compound	space group	case	functional	remark	result	measured
SrCa3Se4	Cmmm	-	r²SCAN+rVV10	-	atomic volume 26.9 Å^3/atom	-
CdSiP₂ (101) surface	P4₁2₁2	-	r²SCAN+rVV10	may be polar	surface energy γ 0.83 J/m2	-
Ti₁₁Mo₅N₁₅	P4mm	-	r2SCAN	-	crystallographic density D_x 6.63 g cm⁻³; formation energy with respect to competing phases 39 meV per atom; cohesion energy 6.37 eV atom⁻¹; total DOS at the Fermi energy 0.43 per eV per atom	-
Zn₂₄Be₃S₂₆	Cm	neutral missing Zn atom (VZn)	r2SCAN	-	vacancy-induced change in total magnetic moment 0.00 μB	-
Ca₇Mn₈Si₁₇O₄₈	P1	-	r²SCAN+U	-	formation energy with respect to competing phases 44 meV per atom	-
Cu₂WTe₄ (001) surface	I-42m	-	r²SCAN+rVV10	-	surface energy γ 0.20 J/m2	-
Ba₁₆TiOsW₆O₄₀ (11-3) surface	P1	-	r2SCAN	may be polar	surface energy γ 0.64 J/m2	-
Ti₃WGe₄Sb₄	P4mm	-	r2SCAN	-	net magnetization 0.00 Bohr magnetons per atom	-
AgCu₉Be₅Si₅Te₂₀	I-4	-	HSE06	-	calculated electronic band gap 1.43 eV	-
SmBO₃	C2/c	-	r2SCAN	-	crystallographic density D_x 5.47 g cm⁻³; formation energy with respect to competing phases 31 meV per atom	-
ThTiO4	I41/a	-	PBEsol	-	formation energy per atom -3.51 eV atom⁻¹	-
LiBaAs	P6₃/mmc	-	r2SCAN	-	crystallographic density D_x 4.44 g cm⁻³; formation energy with respect to competing phases -48 meV per atom; cohesion energy 3.35 eV atom⁻¹	-
anti-Ruddlesden–Popper Ca₄As₂O (103) surface	I4/mmm	-	r²SCAN+rVV10	-	surface energy γ 1.07 J/m2	-
NbSe2	P63/mmc	(0001) surface	vdW-DF-cx	-	surface energy γ 0.24 J/m2	-
YB₂C₂	Pbam	-	r2SCAN	-	calculated electronic band gap 0.00 eV	YB2C2 (P4/mbm): band gap = 0 eV (a metal, no gap)
GdTiNbO₆	Pnc2	-	HSE06	-	calculated electronic band gap 4.93 eV	-